Computed values

Crystal, Space group, System, Functional, Formation energy [eV per atom], expt.
Rb2SnO2, P212121, -, DFT (r2SCAN), -1.52, -
LiTm7Ta8C16, "P-1, No. 2", -, DFT (r2SCAN), -0.61, -
chalcopyrite MgSnP2, -, -, r2SCANh, -0.42, -
BaAuTl3, "I4mm, No. 107", -, DFT (r2SCAN), -0.41, -
Y2NiGe, "Amm2, No. 38", -, DFT (r2SCAN), -0.71, -
ScAs, P63/mmc, no spin, DFT (r2SCAN), -1.51, "ScAs (Fm-3m): formation enthalpy -268 kJ/mol (298 K, thermochemical tables)"
Mg2CdS3, "Fdd2, No. 43", -, r2SCAN+rVV10, -1.36, -
Ni3O4, Cmmm, -, r2SCAN+U, -1.06, -
Nd3FeO6, "Cmc2_1, No. 36", -, DFT (r2SCAN), -3.18, -
Ca3Pt4Cd8, "Fm-3m, No. 225", -, DFT (r2SCAN), -0.57, -
Li6Mn2O7, C2/c, -, r2SCAN+U, -2.11, -
BaCu2SnSe4, "Ama2, No. 40", -, DFT (PBEsol), -0.73, -
Bi4GeTe7, "P-3m1, No. 164", -, r2SCAN+D4, -0.22, "formation enthalpy -231.7 kJ/mol (powder, 298 K, EMF of concentration cells)"
HgGeSe, "Imm2, No. 44", -, r2SCAN+rVV10, -0.12, -
Sc2Ni3Ge5, "Ibam, No. 72", non-spin-polarized, DFT (r2SCAN), -0.52, -
CaCd2Zn, Cmcm, -, DFT (r2SCAN), -0.30, -
KGaTe2, "Fdd2, No. 43", -, r2SCAN+rVV10, -0.79, -
Lu16Cu15MnO48, "P1, No. 1", -, r2SCAN+U, -2.30, -
FeNiSb4, P2/m, -, DFT (r2SCAN), -0.06, -
Sc7NbB16, "P6/mmm, No. 191", -, DFT (r2SCAN), -0.93, -
ZnAs2, "P4_32_12, No. 96", -, DFT (r2SCAN), -0.22, "ZnAs2 (P21/c): formation enthalpy -41.8 kJ/mol, or -0.144 eV/atom (single crystal, 298.15 K)"
palmierite-type Pb3V2O8, -, -, DFT (r2SCAN), -2.05, Pb3V2O8 (P21/c): formation enthalpy -1.893 eV/atom (298 K)
PbY2Te4, P2/m, -, r2SCANh, -1.38, -
Ga8TaNb7O32, "Cm, No. 8", -, r2SCANh, -2.60, -